Simulation summary

crystal; symmetry; case; lab value; theory; remark; result
sudburyite (palladium antimonide); P63/mmc; (11-20) surface plane, 12.3-Å-thick slab; bulk PdSb (B8_1, P63/mmc): band gap 0 eV (a metal, no gap); PBE; -; calculated energy gap 0.00 eV
L10 iron palladium(110) slab; P4/mmm; 5.7-Å-thick slab; -; BLYP; -; calculated energy gap 0.00 eV
chalcopyrite magnesium germanium phosphide; -; Bi dopant on a Ge site (Bi_Ge), on 1 of 8 sublattice sites; -; r²SCAN; -; "a 5.782 angstrom; lattice constant c 10.83 angstrom; doped-site bond distance d_avg, averaged over the 4 nearest neighbours 2.671 angstrom; change in average atomic volume 2.916 %"
SnTe2; Pa-3; As substituting for Te, 1 in 16; -; PBEsol; -; "a 7.398 angstrom; doped-site bond distance d_avg, averaged over the 4 nearest neighbours 2.785 angstrom; change in average atomic volume -2.903 %"
Ac; Fm-3m; (110) surface, 11.7 Å film; -; PBEsol; doubtful; D(E) averaged from about 0.2 eV below to about 0.2 eV above EF 1.578 states/eV per atom
K2PtCl6-type rubidium hexachlorotitanate; -; -; volume 27.13 Å³/atom (diffraction); PET-MAD-S 1.6 (machine-learned potential); -; V/N 27.9 Å³ per atom
PbSi2Ge3; P3m1; -; -; PBE; -; D(E) averaged from about 0.2 eV below to about 0.2 eV above EF 0.140 states/eV per atom
MgSc2Al; -; (110) film, about 7 Å thick, with Zn for the outermost Mg; -; PBEsol; -; vacuum work function 3.88 eV